Calculated properties

| Compound | Space group | System | observed | Theory | Remark | Result |
|---|---|---|---|---|---|---|
| monoclinic CsSnF₂Br | Cm | +0.75% uniaxial strain along [010] | - | GGA-PBEsol | - | total (electronic + ionic) dielectric constant 13 |
| Ta2Mo | P4/mmm | - | - | GGA-PBEsol | - | V/N 17 Å³/atom |
| tetragonal AlSc₄Zr | P4/mmm | - | - | r²SCAN | - | V/N 23 Å³/atom |
| trigonal Ti₅NbAl₂C₄ | P3m1 | - | - | GGA-PBEsol | without LO-TO splitting | top zone-centre optical mode 674 cm^-1 |
| tetragonal SrCa₂Ga | P4/mmm | - | - | HSE12s | - | bulk elastic modulus 21 GPa |
| tetragonal CdZn₂SeTe₂ | I-4m2 | - | - | r²SCAN | - | density 5.591 g/cc; average nearest-neighbor distance 2.606 Å; length of lattice vector a 4.318 Å; unit-cell parameter c 18.40 Å; ⟨d⟩ from the Zn site to its 4 NNs 2.578 Å |
| hexagonal YPd₂Al₃ | P6/mmm | +1.5% biaxial strain in the (10-10) plane | - | HISS | - | V/N 18 Å³/atom |
| NiSi | Fm-3m | - | - | LDA | - | density of states N(E) averaged over approximately E_F ± 0.2 eV 0.571 states/eV per atom; average band velocity magnitude at E_F 8.135 10⁵ m/s |
| 3R-tantalum disulfide | - | -1% uniaxial strain along [0001] | unstrained TaS2 (2H, P63/mmc): highest zone-centre phonon 400 cm⁻¹ (Raman spectroscopy) | r2SCAN+D3(BJ) | without LO-TO splitting | top zone-centre optical mode 409 cm^-1 |
| half-Heusler TiIrAs | - | at 4 GPa | - | mBEEF | - | V/N 16 Å³/atom |
| rhombohedral Rb₃YI₆ | R-3 | - | - | GGA-PBEsol | - | min. optical phonon freq. at Γ (imag. as negative) 29.47 cm^-1; average high-frequency dielectric constant 3.187; n_avg (long-wavelength limit, mean over directions) 1.785; Δn (n_e − n_o) 0.037 |
| hexagonal SrAu₃Zn₂ | P6/mmm | - | - | GGA-PBEsol | - | density of states N(E) averaged over approximately E_F ± 0.2 eV 0.396 states/eV per atom; isotropic shear modulus μ (Hill approximation) 28.29 GPa; E_VRH 77.18 GPa; elastic modulus C11 117.4 GPa; elastic modulus C12 67.07 GPa; elastic modulus C13 88.74 GPa |
| tetragonal In₂SnTe | I-42d | - | - | PET-OMAD-S (machine-learned potential) | - | isotropic shear modulus μ (Hill approximation) 13.57 GPa; E_VRH 36.01 GPa; elastic modulus C11 45.89 GPa; elastic modulus C12 29.86 GPa; elastic modulus C13 28.52 GPa; elastic modulus C33 46.24 GPa |
| trigonal In₄Al₂As₃Sb₃ | P3m1 | on the lattice of In4Al2P3Sb3 | - | r²SCAN | without LO-TO splitting | top zone-centre optical mode 375 cm^-1 |
| Y2ScGaN4 | Pmmm | - | - | SCAN+rVV10 | - | conduction-band effective mass 0.23 m₀ |
| Rb4Pd2Se3S | Cm | - | - | r2SCAN+D3(BJ) | doubtful | conduction-band effective mass 0.68 m₀ |
| TlGa3Te4S4 | P1 | - | - | HSE12+SOC | - | calculated energy gap 0.9 eV |
| rhombohedral As₂SSe₂ | R-3m | - | - | RPA@r2SCAN | - | enthalpy of formation -0.1 eV per atom |
| monoclinic CaGe₃S₄ | Pm | +1.2% biaxial strain in the (010) plane | - | HSE | - | calculated energy gap 1.1 eV |
| Ta2NbCN2 | Pm | - | - | HSE03+SOC | - | density of states N(E) averaged over approximately E_F ± 0.2 eV 0.183 states/eV per atom |
| monoclinic AgMnO₂ | C2/m | +1% biaxial strain in the (100) plane | - | GGA-PBEsol | not the ground state | V/N 12 Å³/atom |
| tetragonal CsBe₄P₃ | P4/mmm | +2% uniaxial strain along [100] | - | HSE | - | calculated smallest direct gap 1.417 eV |
| orthorhombic Cs₂AgAs | Cmcm | - | - | GGA-PBEsol | without LO-TO splitting | top zone-centre optical mode 220 cm^-1 |
| rhombohedral SrBa₃S₄ | R-3m | - | - | mTASK | - | directional harmonic mean hole mass ⟨1/m_h*⟩⁻¹ 0.913 m₀ |
| monoclinic K₃HfZr₂Te₆ | Cm | - | - | MACE-MPA-0 (machine-learned potential) | - | V/N 32 Å³/atom |
| Cs2Na2Mg4SbAs3 | I4mm | -1.2% biaxial strain in the (001) plane | - | GGA-PBEsol | doubtful | total (electronic + ionic) dielectric constant 13 |
| monoclinic CdSbO₂F | P2₁/m | +0.5% biaxial strain in the (100) plane | - | LDA | - | V/N 15 Å³/atom |
| tetragonal WPtCd | P4/nmm | - | - | GGA-PBEsol | - | elastic modulus C33 216.9 GPa; elastic modulus C44 20.74 GPa; Poisson's ratio from the Hill-averaged bulk and shear moduli 0.367; v_L (polycrystal) 3.768 km/s; speed of sound (shear waves, polycrystal) 1.729 km/s; elastic-constant Debye temperature T_D 227.6 K |
| monoclinic Ba₂AgAuSb₂ | Pc | +0.5% uniaxial strain along [100] | - | HISS | - | V/N 32 Å³/atom |
| Sn3Ge5 | Pmm2 | - | - | r²SCAN | - | V/N 27 Å³/atom |
| trigonal GaAlBP₃ | P3m1 | -0.75% biaxial strain in the (0001) plane | - | r²SCAN | - | V/N 17 Å³/atom |
| TiV | Imma | - | - | HSE | doubtful: the cell's symmetry or starting geometry may have kept it from a lower structure | density of states N(E) averaged over approximately E_F ± 0.2 eV 0.821 states/eV per atom; average band velocity magnitude at E_F 3.291 10⁵ m/s |